Simulation summary

GGA-PBE predicts that a two-dimensional structure of Ge1 S4 Sn1 has a theoretical bandgap of 1.00 eV.

DFT-LDA gives Cl6 Cs2 Hg1 Pd1 in I4/mmm, tetragonal a theoretical bandgap of 1.27 eV.

GGA-PBEsol gives palmierite-type Ba₃Nb₂O₈ in R3̄m, rhombohedral a theoretical bandgap of 4.47 eV.

rev-vdW-DF2 predicts that the (11-20) surface of TaMoN2 in P63/mmc (5.8 Å film) has a theoretical bandgap of 0.00 eV.

DFT-LDA gives a two-dimensional structure of Bi1 Sb2 Sc1 Te6 in Cm, monoclinic (thickness of 3 layers) (remark: doubtful: the gap is so narrow that the bands may be crossed or inverted) a theoretical bandgap of 0.02 eV.

HSE06@PBE predicts that GaTeCl in Pnnm has a theoretical bandgap of 2.86 eV.

revPBE predicts that HfTiGe2 in P21/m has a theoretical bandgap of 0.00 eV.

GGA-PBEsol gives a (0001)-oriented Gd2 O3 surface in R3̄c, rhombohedral (d_slab = 5.0 Å) a theoretical bandgap of 1.84 eV. When bulk Gd2 O3 (Ia-3) is measured, the band gap is 5.3 eV (approximate).

PBEsol0 predicts that Al4P3As in Amm2 has a theoretical bandgap of 2.62 eV.

HSE06@PBE gives a (010)-oriented monoclinic KO₃Cl surface (d_slab = 8.4 Å) a theoretical bandgap of 6.73 eV. Experimentally, bulk KO3Cl (P21/m) has a band gap of 8.0 eV (reflection and photoemission yield spectra).

DFT-LDA gives the (11-20) surface of CdSnAs2 in R-3m (4.0 Å film) a theoretical bandgap of 1.12 eV. In experiments on bulk CdSnAs2 (I-42d), the band gap is 0.26 eV.

GGA-PBE predicts that CaLa in P4/mmm has a theoretical bandgap of 0.00 eV.

GGA-PBE gives a (001)-oriented Ti1 W1 surface in P2₁/m, monoclinic (d_slab = 15.4 Å) a theoretical bandgap of 0.00 eV.

GGA-PBE gives a (100)-cut slab of Ni3 Pt2 (roughly 8 Å in thickness, a {211} face of the cubic parent, outermost platinum substituted with palladium) a theoretical bandgap of 0.00 eV.

r²SCAN+SOC predicts that epsilon-TaN in P6̄2m, hexagonal has a theoretical bandgap of 0.00 eV. As measured, it has a band gap of 0 eV (ε, hexagonal, a metal, no gap).

GGA-PBEsol predicts that a (100)-oriented O5 Ti1 W1 surface in Pmn2₁, orthorhombic (d_slab = 3.8 Å) has a theoretical bandgap of 2.64 eV.